Calculated properties

compound  space group  case  method  remark  result  experiment
Cu3Al5  Pm, #6  -  DFT (PBE)  -  near-Fermi-level density of states (DOS, window half-width ≈ 0.4 eV) 0.317 states/eV per atom  -
Ga2AlPAs2  Imm2, #44  (010) facet, 5.9 Å film  DFT-LDA  doubtful: it includes the strain energy of another functional's geometry  surface energy σ 0.9 J m-2  -
alpha-GeTe  R3m, #160  (11-20) facet, 12.5 Å film  HSE06@PBE  -  electron affinity χ 3.8 eV  GeTe (R3m): electron affinity 4.2 eV (2e+20 carriers per cm³, from Al-Al2O3-GeTe junction, tunnelling)
WCr2P3  P-6m2, #187  Pb_Cr, 1 in 8  PET-OMat-S (machine-learned potential)  -  ΔE_sub 6.0 eV  -
9R-ZnS  -  (11-20) facet, 5.6 Å film  HSE06 hybrid DFT  -  electron affinity χ 2.9 eV  ZnS (zincblende, F-43m): electron affinity 3.9 eV
ordered Ga0.5Al0.5As  Cm, #8  (010) facet, 6.0 Å film  DFT (PBEsol)  -  E_vac − E_VBM 5.4 eV  -
TaNbCN  P3m1  -  PET-OMAD-S (machine-learned potential)  -  min. optical phonon freq. at Γ (imag. as negative) 154.0 cm-1  -
α-PbF2  -  (010) facet, 5.8 Å film  LAK  doubtful: it includes the strain energy of another functional's geometry  surface energy σ 0.5 J m-2  -
ordered Si0.5Ge0.5  Pm, #6  Bi_Si (site 3 of 6), 1 in 12  DFT (PBE)  doubtful  ΔE_sub 1.4 eV  -
Cu2S  P43212, #96  (001) facet, 13.0 Å film  HSE06 hybrid DFT  -  electron affinity χ 3.2 eV  Cu2S (P21/c): electron affinity 4.2 eV (p-type)
BSb  -  Ge_B in a sheet, 1 in 16  DFT (PBE)  -  cell spin magnetic moment 1 Bohr magnetons; maximum site-projected spin moment 0.097 Bohr magnetons  -
SbSeI  Pnma, #62  -  r2SCAN meta-GGA  doubtful: it includes the strain energy of another functional's geometry  ΔHf -0.4 eV/atom  formation enthalpy -77.31 kJ/mol (powder, 298 K, electromotive force)
Al2NP  R3m, #160  neutral P_Al (4-fold site), 28-atom cell  DFT (PBEsol)  -  cell spin magnetic moment 0.099 Bohr magnetons; maximum site-projected spin moment 0.002 Bohr magnetons  -
BP  -  (110)-oriented slab, about 10 Å thick, with N for the outermost P  DFT (PBEsol)  -  theoretical minimum direct energy gap 0.636 eV  -
In2GaAsP2  Cc, #9  -  DFT (PBEsol)  -  CBM effective mass 0.05 m_0  -
Ag2ZnO4  I41/amd  B substituting for Zn, 1 in 4  DFT (PBEsol)  doubtful: the moment doesn't fit the electron count, so bands are partly filled on this k-mesh  theoretical largest eigenvalue gap in the neighborhood of the Fermi level 0.300 eV; theoretical electronic gap between occupied and empty levels 0.000 eV  -